Calculated properties

- SnGe₃Si₂N₈ in #6, neutral antisite Sn on the Ge sublattice (site 1 of 3), 42 atoms per supercell: HSE03 theoretical widest gap near the Fermi level 3.415 eV, theoretical gap between filled and empty levels 3.415 eV
- boron phosphide in #160, C dopant on a P site, site fraction 1/25: r2SCAN+rVV10 theoretical widest gap near the Fermi level 0.965 eV, theoretical gap between filled and empty levels 0.000 eV; vs experiment: undoped BP (sphalerite): band gap 2.1 eV (298 K, approximate)
- silver chromium zirconium selenide (AgCrZrSe₄) in #10: r2SCAN theoretical widest gap near the Fermi level 0.393 eV, theoretical gap between filled and empty levels 0.393 eV
- 2H-tin disulfide, Hf dopant on a Sn site, site fraction 1/9: LDA theoretical widest gap near the Fermi level 0.760 eV, theoretical gap between filled and empty levels 0.760 eV; vs experiment: undoped SnS2 (hexagonal, P-3m1): band gap 2.3 eV
- In₈TeSSe₆ in #156, neutral antisite S on the Se sublattice (site 4 of 6), 48 atoms per supercell: r2SCAN+D3(BJ) theoretical widest gap near the Fermi level 0.707 eV, theoretical gap between filled and empty levels 0.707 eV
- strontium lead titanium oxide (SrPbTi₂O₆) in #99, Bi dopant on a Ti site (site 2 of 2), 25% Bi-doped: HSE06 theoretical widest gap near the Fermi level 0.838 eV, theoretical gap between filled and empty levels 0.668 eV, net spin moment of the cell 0.998 μB, largest spin moment on one atom 0.233 μB; vs experiment: Pb0.5Sr0.5TiO3 (alloy): optical gap 3.55 eV (film)
- magnesium zinc oxide (MgZnO₂) in #156, Al dopant on a Zn site (site 3 of 4), site fraction 1/12: r2SCAN (remark: doubtful) theoretical widest gap near the Fermi level 1.806 eV; vs experiment: Mg0.5Zn0.5O (alloy): band gap 4.5 eV (film)
- AlBN₂ in #115, Pb dopant on an Al site, site fraction 1/8: HSE06@PBE theoretical widest gap near the Fermi level 2.581 eV, theoretical gap between filled and empty levels 1.069 eV, net spin moment of the cell 0.995 μB, largest spin moment on one atom 0.125 μB
- K3NbO8 in I-42m, neutral O vacancy (5-fold site), 24-atom cell: AM05 theoretical widest gap near the Fermi level 2.626 eV, theoretical gap between filled and empty levels 2.626 eV
- ZrSiC₂ in #160, neutral antisite Zr on the Si sublattice, 28 atoms per supercell: PBE0@PBE theoretical widest gap near the Fermi level 2.182 eV, theoretical gap between filled and empty levels 2.182 eV
- calcite-type manganese carbonate, neutral Mn vacancy defect, 40 atoms per supercell: B3LYP theoretical widest gap near the Fermi level 2.507 eV, theoretical gap between filled and empty levels 0.584 eV, net spin moment of the cell 3 μB, largest spin moment on one atom 4.578 μB
- Hf3Zr2S10 in P-3m1: vdW-DF2 theoretical widest gap near the Fermi level 0.730 eV, theoretical gap between filled and empty levels 0.730 eV
- cadmium zinc indium oxide (CdZnIn₄O₈) in #216: HSE06 theoretical widest gap near the Fermi level 2.744 eV, theoretical gap between filled and empty levels 2.744 eV
- silver indium gallium oxide (Ag₂InGaO₄) in #10, neutral Ga vacancy defect, 32 atoms per supercell: PBEsol (remark: doubtful) theoretical widest gap near the Fermi level 0.936 eV, theoretical gap between filled and empty levels 0.000 eV
- triarsenic acid in #2, neutral H vacancy defect (site 1 of 3), 36 atoms per supercell: LDA theoretical widest gap near the Fermi level 3.067 eV, theoretical gap between filled and empty levels 0.155 eV
- wurtzite aluminum arsenide in #186, neutral As vacancy defect, 36 atoms per supercell: PBE theoretical widest gap near the Fermi level 0.730 eV, theoretical gap between filled and empty levels 0.000 eV; vs experiment: undoped AlAs (zinc blende, F-43m): band gap 2.1 eV (photoresponse of surface barrier contact)